Computed values

Compound  Symmetry  Case  observed  Theory  Computed band gap [eV]
ScPd2Ga  Fm-3m  (110) surface, 20.0 Å film  -  r2SCAN-L  0.00
AgCuSn  I4/mmm, no. 139  (1 0 0) surface, 8.2 Å thick film  -  hybrid DFT (HSE06)  0.00
IrSiTe  P21/c  -  -  DFT (r2SCAN)  1.13
beta-sodium gallate  -  -  -  BEEF-vdW  3.16
CoPt₃  Pmmm, no. 47  (1 1 0) surface, 4.4 Å thick film  -  hybrid DFT (HSE06)  0.00
lithium oxide  P4₂/mnm, no. 136  (0 0 1) surface, 18.4 Å thick film  bulk Li2O (Fm-3m): band gap 8.0 eV  HISS  5.16
Ag2CdGeSe2Te2  Fmm2  (110) surface, 9.2 Å film  -  HISS+SOC  1.56
Cu₂CdIn₂Se₅  Cm, no. 8  -  -  hybrid DFT (HSE06)  0.58
Ni2AsSe2  P63/mmc  sheet, 4 layers  -  PBEsol+DMFT  0.00
manganese disulfide  P6₃mc, no. 186  2D form, 1-layer slab  bulk MnS2 (Pa-3): band gap 2.0 eV (approximate value quoted from Zhou et al.)  rev-vdW-DF2  0.00
Ti₂TaMn  P4/mmm, no. 123  (1 1 0) surface, 4.2 Å thick film  -  rev-vdW-DF2  0.00
CoPdAu₂Sn₄  C2/m, no. 12  (0 1 0) surface, 6.2 Å thick film  -  hybrid DFT (HSE06)  0.00